Calculated properties

Crystal, Symmetry, Case, Functional, Remark, Result, observed
AlGaCu, F-43m, "(110) facet, 12.2-Å-thick slab", DFT-PBEsol, -, mean distance to the nearest neighbour 2.483 Å; distance between the film's outermost nuclei 10.26 Å; shortest distance between two atoms 2.472 Å, -
CrFeTe2, P-3m1, "(11-20) surface, 6.0 Å film", DFT-PBEsol, -, work function 4.43 eV, -
Ga3P2N, Cmc21, -, DFT-r2SCAN, -, energy of mixing from GaN and GaP in the P63mc structure 103.8 meV/atom, -
body-centered cubic Nb, -, "neutral interstitial C atom, supercell size: 32 atoms, reference: pure elements", DFT-PBE, doubtful: it includes the strain energy of another functional's geometry, formation energy -0.69 eV, -
rhombohedral GeSe, R3m, "2D sheet, N = 3 layers", rev-vdW-DF2, doubtful, work function 3.79 eV, GeSe (Pnma): work function = 5.27 eV (photoemission)
cubic InN, -, -, DFT-r2SCAN, doubtful, shear modulus (Hill average) 49.79 GPa; Young's modulus (Hill average) 133.5 GPa; elastic constant C11 174.2 GPa; elastic constant C12 122.6 GPa; elastic constant C44 77.17 GPa; Poisson's ratio (Hill average) 0.341, -
ordered In0.2Ga0.8As, Imm2, "(100) facet, 4.1-Å-thick slab", DFT-PBE, -, calculated band gap 1.50 eV, "In0.2Ga0.8As (alloy, F-43m): band gap = 1.13 eV (film, 300 K, direct, epitaxial single crystal on (100) GaAs, n = 1e17 to 1e18 cm-3, electroreflectance)"
Hg2Zn4Se5Te, P3m1, -, WC, doubtful: it includes the strain energy of another functional's geometry, formation energy -0.40 eV per atom, -
IrCs2Cl6, Fm-3m, "(111) facet, 17.5-Å-thick slab", DFT-PBE, -, work function 5.52 eV, -
LiFeF4, Cmmm, -, DFT-PBE, not the ground state; doubtful, hole mass (harmonic mean over directions) 2.361 m_e, -
Si5C, P3m1, "(11-20) facet, 7.2-Å-thick slab", DFT-PBE, -, mean distance to the nearest neighbour 2.113 Å; distance between the film's outermost nuclei 6.508 Å; shortest distance between two atoms 1.829 Å, -
rock-salt TiN, Fm-3m, "(001) facet, 4.2-Å-thick slab", revPBE, doubtful: it includes the strain energy of another functional's geometry, surface energy 1.12 J/m², -
NiPt, R-3m, "(11-20) surface, 8.0 Å film", revPBE, -, magnetic moment 0.61 μB per atom, -
ordered PbS0.6Se0.4, C2/m, "neutral S interstitial, supercell size: 30 atoms, reference: pure elements", DFT-PBEsol, -, formation energy 1.28 eV, -
NiRu3Si8, Pm-3m, -, DFT-PBEsol, -, density of states within about 0.4 eV of the Fermi level 0.461 states/eV per atom, -
ordered W0.5Mo0.5SSe, Pm, "N substituting for S (site 2 of 4), 1 in every 8 substituted", r2SCAN+D3(BJ), -, lattice constant a 5.576 Å; lattice constant b 3.220 Å; lattice constant c 12.70 Å; mean distance from the doped site to its 3 nearest neighbours 1.997 Å; change in volume per atom -1.054 %, -
ordered SnTe0.25S0.75Se, P3m1, "2D sheet, 1 monolayer", PBE+D3(BJ), -, hole mass (harmonic mean over directions) 0.425 m_e, -
Th2Ag, -, "(101) film, about 9 Å thick, with Hg for the outermost Ag", DFT (LDA), -, density of states within about 0.2 eV of the Fermi level 1.392 states/eV per atom, -
Al2Ru4NbTi, P4/mmm, "neutral vacant Nb site, supercell size: 32 atoms, reference: pure elements", MACE-MPA-0 (machine-learned potential), -, formation energy 4.39 eV, -
ordered Hg0.125Zn0.875S0.75Se0.25, Cm, "neutral vacant S site (site 6 of 6), 32-atom supercell", DFT-PBE, -, mean outward shift of the defect site's first shell of neighbours -0.056 Å; largest shift of a host atom 0.708 Å, -
CdBe4Au3, R3, -, DFT-r2SCAN, -, density of states within about 0.4 eV of the Fermi level 0.194 states/eV per atom, -
ordered GaTe0.25Se0.25S0.5, P3m1, "Br substituting for Te, 1 in every 4 substituted", PBE+rVV10L, -, calculated widest gap near the Fermi level 0.606 eV; calculated gap between filled and empty levels 0.000 eV, -
InYN2, P-3m1, "O substituting for N (next to 3 In and 3 Y), with 5.56% oxygen", DFT-r2SCAN, -, lattice constant a 3.393 Å; lattice constant c 16.45 Å; mean distance from the doped site to its 6 nearest neighbours 2.442 Å; change in volume per atom 0.065 %, -
B4 ZnO, -, "N substituting for O, with 12.5% nitrogen", PBEsol+U, doubtful, net spin moment of the cell 0.971 μB, -
ordered Hf0.5Zr0.5S2, I-4m2, "(100) facet, 10.1-Å-thick slab", HSE06@PBE, -, calculated band gap 2.00 eV, -
Ti2SO, Imm2, -, SevenNet-0+D3(BJ) (machine-learned potential), -, lowest optical phonon at the zone centre (negative if imaginary) 88.82 cm⁻¹, -
SnTaS2Se2, P2/m, "2D sheet, N = 2 layers", PBE+D3(BJ), -, cleavage energy 0.43 J/m², -
NbHfCN, R3m, "(11-20) facet, 4.8-Å-thick slab", DFT-PBEsol, -, work function 3.45 eV, -
SnZrSi2O8, Cm, -, rigid-ion Morse (force field), -, shear modulus (Hill average) 14.70 GPa; Young's modulus (Hill average) 41.69 GPa; highest zone-centre vibration of the computed cell 1061 cm⁻¹; Poisson's ratio (Hill average) 0.418; longitudinal speed of sound in a polycrystal 6.816 km/s; transverse speed of sound in a polycrystal 2.555 km/s, -
Al2InGaP4, Pm, -, GFN1-xTB (tight binding), -, elastic Debye temperature 372.7 K, -
PbAu2Ca2, P4/mbm, "As substituting for Pb, 1 in every 6 substituted", revPBE+D3(BJ), -, density of states within about 0.4 eV of the Fermi level 0.397 states/eV per atom, -
Al2CoRu, P4/mmm, -, SevenNet-0 (machine-learned potential), -, bulk modulus 194 GPa, -